With GFN1-xTB (tight binding), we obtain for ordered AlP0.5As0.5 [R3m, #160] (remark: without LO-TO splitting) a top optical phonon of 419 cm⁻¹.

With DFT-PBE, we obtain for CdPbSSe [R3m] an energy of formation of -0.47 eV per atom.

Calculations on Ga2AlN3 [Cm, #8] (+1.5% equibiaxial strain in (100)) with DFT-PBEsol yield a volume of 11.3 Å³ per atom.

With DFT-r2SCAN, we obtain for SnSi2 [P3m1] an energy of formation of 0.19 eV per atom.

Calculations on GeSi2 [Imm2, #44] (at 2 GPa) with DFT (LDA) (remark: without LO-TO splitting) yield a top optical phonon of 502 cm⁻¹.

With LAK, we obtain for GaP [F-43m, #216] (in the unit cell of GaAs) (remark: without LO-TO splitting) a top optical phonon of 302 cm⁻¹. Experiment gives unstrained GaP (zinc blende, F-43m) a highest zone-centre phonon of 367 cm⁻¹ (Raman spectroscopy).

With PET-OMat-S (machine-learned potential), we obtain for ordered Hf0.5Ti0.5O2 [Pmmm, #47] a volume of 11.7 Å³ per atom.

Calculations on cubic BaSnO3 [Pm-3m] (+1% uniaxial strain along [001], other dimensions held) with DFT-r2SCAN yield a mean distance to the nearest neighbour of 2.243 Å, a shortest distance from O to its first shell of neighbours of 2.068 Å and a longest distance from O to its first shell of neighbours of 2.088 Å.

Calculations on CoFe [Cmmm] (at 6 GPa) with DFT-PBEsol yield a volume of 10.7 Å³ per atom. In the lab, CoFe (Pm-3m) at ambient pressure shows a volume of 11.66 Å³/atom (diffraction).

Calculations on ZnAlC [F-43m, #216] with r²SCAN+SOC yield a density of states at the Fermi level of 0.516 states/eV per atom and a mean Fermi velocity of 7.206 10⁵ m/s.

Calculations on Ta [Im-3m] (-1% biaxial strain in the (001) plane) with DFT-PBE yield a volume of 18.1 Å³ per atom. In experiments on unstrained Ta (Im-3m), the volume is 18.06 Å³/atom (diffraction).

With DFT-PBE, we obtain for Mg2SnSiO6 [R3, #146] (+2.25% equibiaxial strain in (10-10)) a volume of 10.6 Å³ per atom.

With MACE-MPA-0 (machine-learned potential), we obtain for TiNbMo2N4 [Cm, #8] (at 4.5 GPa) a volume of 10.3 Å³ per atom.

With DFT-PBE, we obtain for alpha-quartz SiO2 [P3_221, #154] ((0001) plane strained biaxially by +3%, remaining dimensions unchanged) a calculated smallest direct gap of 5.718 eV. Measurements on unstrained SiO2 (P42/mnm) find an optical gap of 8.75 eV (single crystal, 290 K, optical absorption threshold).

With SCAN, we obtain for PdTe2 [P-3m1, #164] (at 1.5 GPa) a volume of 23.4 Å³ per atom. Experimentally, PdTe2 (P-3m1) at ambient pressure has a volume of 23.90 Å³/atom (113 K, diffraction).

Calculations on Bi2FeAlO6 [R-3, #148] (+1% equibiaxial strain in (0001)) with DFT-HSE06 yield a largest spin moment on one atom of 4.216 μB.